First-principles data

We ran r2SCAN+D3(BJ) on CTe2 (#205) and found that its volume per atom is 36.1 Å³/atom. We ran PET-MAD-S 1.6 (machine-learned potential) on Zn2Hg4Se5Te (#156) (+2% biaxial strain in the (10-10) plane) and found that its volume per atom is 28.8 Å³/atom. When MoCo3 (#139) is calculated with EAM (force field), the volume per atom is 12.3 Å³/atom. Measurements on MoCo3 (P63/mmc) find a volume of 11.69 Å³/atom (diffraction). We ran PBE0 on K2SeSO8 (#1) (remark: doubtful: it relaxed to a cell whose proportions differ from the given one's by over 8%) and found that its volume per atom is 17.4 Å³/atom. We ran MS-PBEl on Ga (#63) and found that its volume per atom is 18.4 Å³/atom. When it is measured, the volume is 18.68 Å³/atom (257 K, diffraction). We ran PET-OMat-S (machine-learned potential) on Ti2Ni5Pd (I4/mmm) and found that its volume per atom is 12.3 Å³/atom. We ran TM on Ag2MgSiO4 (#12) and found that its volume per atom is 11.2 Å³/atom. We ran GFN1-xTB (tight binding) on Ga4NPAs2 (#111) and found that its volume per atom is 20.5 Å³/atom.